1. B$_2$Al$_4$N$_3$Sb$_3$ (space group P3m1): r2SCAN+rVV10 formation energy from the elements -0.1 eV/atom
2. HfMoO5 (space group C2), at 8 GPa: PET-OMAD-S+D3(BJ) (machine-learned potential) mean atomic volume 11 A^3/atom
3. Sn$_4$S$_5$Se$_3$ (space group R3m), uniaxial strain ∥ [1-100]: -2.25%: HSE06@PBE theoretical smallest direct gap 1.237 eV; vs experimental value: unstrained SnS1.25Se0.75 (alloy, P-3m1): optical gap 1.71 eV (300 K, piezoreflectance)
4. Sc4YN5 (space group R-3m): DFT-LDA formation energy from the elements -2.3 eV/atom
5. BiSbS2I2 (space group Pmn21), +0.5% uniaxial strain along [100]: DFT-LDA mean atomic volume 28 A^3/atom
6. GeSiO4 (space group C2), +1.6% biaxial strain in the (001) plane: PBE0@PBE theoretical energy band gap 7.0 eV
7. alpha-Ti (space group P6$_3$/mmc), under biaxial strain of -2.4% in the (0001) plane: EAM (force field) mean atomic volume 17 A^3/atom; vs experimental value: unstrained Ti (P63/mmc): volume 17.64 Å³/atom (diffraction)
8. t-Se, under biaxial strain of -3.6% in the (10-10) plane: HSE06@PBE theoretical energy band gap 0.9 eV; vs experimental value: unstrained Se (gray, helical chains, P3121): band gap 1.84 eV